Computed values

Crystal, Symmetry, System, measured, Method, Remark, Result
wurtzite gallium(III) antimonide, No. 186, -, "GaSb (P63mc): band gap 0.84 eV (nanostructure, monochromated valence EELS onset)", DFT-HSE06, -, computed min. direct gap 0.631 eV
ordered In0.5Ga0.5P, No. 156, -, -, MACE-MPA-0 (machine-learned potential), -, average volume per atom 23.8 A^3/atom
MoNbN2, No. 164, -1% biaxial strain in the (0001) plane, -, DFT-r2SCAN, -, average volume per atom 10.2 A^3/atom
chromium(III) tantalate, No. 109, no spin, -, PBE0, doubtful: it includes the strain energy of another functional's geometry, energy relative to the FM-initialized state 3398 meV per Cr atom